Simulation summary

compound & space group & case & method & theoretical electronic band gap [eV] & lab value \\
\hline
tetragonal Ti$_{3}$TaIn$_{2}$ & P4/mmm, tetragonal & at 2.5 GPa & HSE06 & 0.00 & - \\
orthorhombic Al$_{3}$GaP$_{2}$As$_{2}$ & Amm2, orthorhombic & - & LDA & 1.15 & - \\
monoclinic InSe & C2/m, monoclinic & -4.5% uniaxial strain along [001], other dimensions held & HSE06+D3 & 1.77 & unstrained InSe (layered): band gap = 1.29 eV (indirect) \\
2H-AgAlO$_{2}$ & - & - & DD-RSH-CAM & 3.45 & AgAlO2 (Pna21): band gap = 2.8 eV (powder) \\
tetragonal MgZnO$_{2}$ & P4/nmm, tetragonal & - & WC & 1.99 & Mg0.5Zn0.5O (alloy): band gap = 4.5 eV (film) \\
NiCu3 & Cmmm & - & r2SCAN+rVV10 & 0.00 & Cu0.75Ni0.25 (alloy, Fm-3m): band gap = 0 eV (metallic, no gap) \\
trigonal TaNbSi$_{2}$C$_{4}$ & P3m1, trigonal & -3% biaxial strain in the (10-10) plane & r2SCAN+rVV10 & 0.00 & - \\
orthorhombic SrTiSi$_{2}$O$_{7}$ & Cmcm, orthorhombic & +0.75% uniaxial strain along [001] & evGW0@r2SCAN & 7.59 & - \\
trigonal HgSnSeTe & P3m1, trigonal & on the lattice of HgZnSeTe & HSE06 & 0.00 & - \\
Ga6P2As3Sb & P-4m2 & +3% biaxial strain in the (001) plane & LAK & 1.10 & - \\
rhombohedral LuSc$_{2}$Ga$_{2}$N$_{5}$ & R-3m, rhombohedral & - & DD-r2SCANH & 2.11 & - \\
tetragonal LiCuGa$_{2}$Se$_{4}$ & I-42m, tetragonal & +1% uniaxial strain along [100], other dimensions held & DSH & 2.09 & - \\
orthorhombic MgZr$_{2}$In & Cmmm, orthorhombic & - & HISS & 0.00 & - \\
tetragonal Rb$_{2}$NaTeH & P4/mmm, tetragonal & - & mTASK & 4.20 & - \\
orthorhombic InAlAsSb & Pmm2, orthorhombic & at 2 GPa & r2SCAN & 0.65 & - \\
Ti4C5 & I4/m & on the lattice of Ti4O5 & TM & 0.00 & - \\
hexagonal Nb$_{4}$Ag$_{3}$ & P6/mmm, hexagonal & - & vdW-DF-cx & 0.00 & - \\
L21 NbCo$_{2}$Al & - & +1.6% biaxial strain in the (001) plane & r2SCAN+SOC & 0.00 & - \\
trigonal VZrS$_{3}$Te & P3m1, trigonal & on the lattice of HfZrS3Te & BLYP+SOC & 0.00 & - \\
monoclinic SnGe$_{2}$SiO$_{8}$ & C2/m, monoclinic & - & r2SCAN & 2.69 & - \\
MgCd3 & Pm-3m & on the lattice of MgIn3 & MN12-SX & 0.00 & unstrained MgCd3 (DO_19, P63/mmc): band gap = 0 eV (a metal, no gap) \\
stannite Cu$_{2}$ZnSiTe$_{4}$ & I-42m, tetragonal & - & HSE06 & 1.12 & band gap = 1.47 eV (stannite, 300 K, direct) \\
trigonal Hf$_{2}$N$_{2}$S & P-3m1, trigonal & - & HSE06 & 1.81 & - \\
cubic Rb$_{2}$AuI & Fm-3m, cubic & on the lattice of Cs2AuI & WC & 2.66 & - \\